{"formula": "GaVO4", "sg": "Cmcm", "xc": "PBEsol+DMFT", "largest lasting moment of a d shell in the paramagnet [μB]": 0.041, "largest instantaneous moment of a d shell [μB]": 1.474}
{"formula": "RhAlF6", "sg": "R-3", "xc": "r²SCAN", "density [g/cm³]": 4.555, "mean distance to the nearest neighbour [Å]": 1.829, "lattice constant a [Å]": 4.850, "lattice constant c [Å]": 13.09, "mean distance from the Rh site to its 6 nearest neighbours [Å]": 1.981}
{"formula": "W3Ta", "sg": "Pm-3n", "xc": "MACE-MPA-0 (machine-learned potential)", "volume [Å³/atom]": 16.7}
{"formula": "SrPb2O2Br2", "sg": "C2/m", "xc": "rVV10", "volume [Å³/atom]": 26.1}
{"formula": "Sr3PdAs4", "sg": "Immm", "xc": "GGA-PBEsol", "density of states within about 0.2 eV of the Fermi level [states/eV per atom]": 0.300, "shear modulus (Hill average) [GPa]": 25.36, "Young's modulus (Hill average) [GPa]": 65.72, "Poisson's ratio (Hill average)": 0.296, "longitudinal speed of sound in a polycrystal [km/s]": 4.077, "transverse speed of sound in a polycrystal [km/s]": 2.195}
{"formula": "chalcopyrite InGaSb2", "xc": "HSE", "energy of formation [eV/atom]": -0.23}
{"formula": "MgTi2O4", "sg": "Fd-3m", "case": "-1% uniaxial strain along [001]", "xc": "HSE", "density of states within about 0.4 eV of the Fermi level [states/eV per atom]": 0.338, "energy relative to the unstrained cell [meV/atom]": 0.444, "uniaxial stress, positive in tension [GPa]": -1.279}
{"formula": "TaCo2Ni", "sg": "P4/mmm", "xc": "PET-OMat-S (machine-learned potential)", "remark": "without LO-TO splitting", "top optical phonon [cm-1]": 249}
{"formula": "PtPN", "sg": "P213", "xc": "rSCAN", "remark": "doubtful: it includes the strain energy of another functional's geometry", "energy of mixing from PtN2 and PtP2 in the Pa-3 structure [meV/atom]": -155.7}
{"formula": "SnSi3", "sg": "P-4m2", "xc": "MS0", "theoretical band gap [eV]": 0.71}
{"formula": "Rh4Ni", "sg": "I4/m", "case": "at 5 GPa", "xc": "HSE03", "volume [Å³/atom]": 12.8}
{"formula": "PbPtO4", "sg": "I4_1md", "case": "keeping the SnPtO4 lattice", "xc": "HSE", "lowest optical phonon at the zone centre (negative if imaginary) [cm⁻¹]": -123.2}
{"formula": "TaAuPtNi", "sg": "I-4m2", "xc": "r²SCAN", "phonon-limited resistivity at 300 K [μΩ cm]": 53.2}
{"formula": "Mn2Ge", "sg": "P6_3/mmc", "case": "(0001) plane strained biaxially by +1%", "xc": "OFR2", "density of states within about 0.2 eV of the Fermi level [states/eV per atom]": 0.743, "spin polarisation near the Fermi level [%]": -10.63, "largest spin moment on one atom [μB]": 2.686, "energy relative to the unstrained cell [meV/atom]": 3.374, "mean in-plane stress, positive in tension [GPa]": 4.179}
{"formula": "Al2GaP3Ge3S3", "sg": "P31m", "xc": "PET-OMat-S+D3(BJ) (machine-learned potential)", "volume [Å³/atom]": 21.1}
{"formula": "AgTlTe", "sg": "Pnma", "case": "(001) plane strained biaxially by +1.6%", "xc": "mTASK", "theoretical smallest direct gap [eV]": 1.412}
{"formula": "CaBr2", "sg": "Fm-3m", "xc": "GGA-PBEsol", "volume [Å³/atom]": 29.1, "measured": "CaBr2 (Pnnm): volume 32.74 Å³/atom (diffraction)"}
{"formula": "MgCu2GeTe4", "sg": "I-42m", "xc": "r²SCAN", "lattice constant a [Å]": 6.168, "lattice constant c [Å]": 11.96, "density [g/cm³]": 5.359, "mean distance to the nearest neighbour [Å]": 2.611, "shortest distance from Te to its first shell of neighbours [Å]": 2.573, "longest distance from Te to its first shell of neighbours [Å]": 2.808}
{"formula": "FeNiP", "sg": "P-62m", "case": "+1.8% shear strain between [11-20] and [0001]", "xc": "PBEsol+DMFT", "largest lasting moment of a d shell in the paramagnet [μB]": 1.165, "largest instantaneous moment of a d shell [μB]": 2.029, "mass enhancement of the quasiparticles": 2.761}
{"formula": "NiIn2", "sg": "Fm-3m", "xc": "r²SCAN", "lattice constant a [Å]": 6.165, "density [g/cm³]": 8.173, "mean distance to the nearest neighbour [Å]": 2.670, "mean distance from In to its 4 nearest neighbours [Å]": 2.670}
{"formula": "Sr2Si3GeO10", "sg": "P-1", "xc": "r²SCAN", "energy of formation [eV/atom]": -2.88}
{"formula": "Rh2PdZn3", "sg": "P4/mmm", "xc": "GGA-PBEsol", "elastic constant C33 [GPa]": 254.6, "elastic constant C44 [GPa]": 107.3, "Drude plasma energy (mean over directions) [eV]": 5.596, "Drude plasma energy (in the basal plane) [eV]": 5.851, "Drude plasma energy (along c) [eV]": 5.049, "resistivity times mean free path, ρλ (mean over directions) [10⁻¹⁶ Ω m²]": 11.12}
{"formula": "Pb2SiGe2", "sg": "Cm", "xc": "r²SCAN", "lowest optical phonon at the zone centre (negative if imaginary) [cm⁻¹]": 13.37}
{"formula": "Pb2Fe2OS2F2", "sg": "I4/mmm", "case": "external pressure of 6 GPa", "xc": "HISS", "remark": "doubtful", "theoretical band gap [eV]": 2.12}